Computed values

With RPBE, we obtain for NaSrIn3P4 (P-43m, No. 215) a computed widest band gap in the vicinity of the Fermi level of 0.451 eV and a computed electronic gap between occupied and empty levels of 0.451 eV.
Calculations on ScAl2N3 (Immm, No. 71) with HSE06 yield a computed widest band gap in the vicinity of the Fermi level of 2.578 eV and a computed electronic gap between occupied and empty levels of 2.578 eV.
With PBE+D3(BJ), we obtain for ordered BiSbS1.5Te1.5 (Cm, No. 8) a computed widest band gap in the vicinity of the Fermi level of 0.422 eV and a computed electronic gap between occupied and empty levels of 0.422 eV.
With LDA, we obtain for neutral Li in an interstitial position in zinc-blende magnesium telluride (32 atoms per supercell) a computed widest band gap in the vicinity of the Fermi level of 2.383 eV and a computed electronic gap between occupied and empty levels of 0.000 eV. As measured, undoped MgTe (F-43m) has a band gap of 3.5 eV (quoted in the Experimental column of Table 1).
Calculations on Ba at the K position in ordered Cs0.5K0.5HF2 (I422, No. 97) (1-in-4 replacement) with BLYP yield a computed widest band gap in the vicinity of the Fermi level of 6.452 eV and a computed electronic gap between occupied and empty levels of 0.000 eV.
With r2SCAN, we obtain for WO3 (Cmcm) a computed widest band gap in the vicinity of the Fermi level of 1.703 eV and a computed electronic gap between occupied and empty levels of 1.703 eV. Experimentally, WO3 (monoclinic, P21/c) has a band gap of 2.8 eV.
With LDA, we obtain for ordered Ga0.25Al0.75P0.75As0.25 (R3m, No. 160) a computed widest band gap in the vicinity of the Fermi level of 1.240 eV and a computed electronic gap between occupied and empty levels of 1.240 eV.
With PBE0@PBE, we obtain for cubic rubidium telluride a computed widest band gap in the vicinity of the Fermi level of 3.365 eV and a computed electronic gap between occupied and empty levels of 3.365 eV. When Rb2Te (phase not stated) is measured, the band gap is 3.3 eV.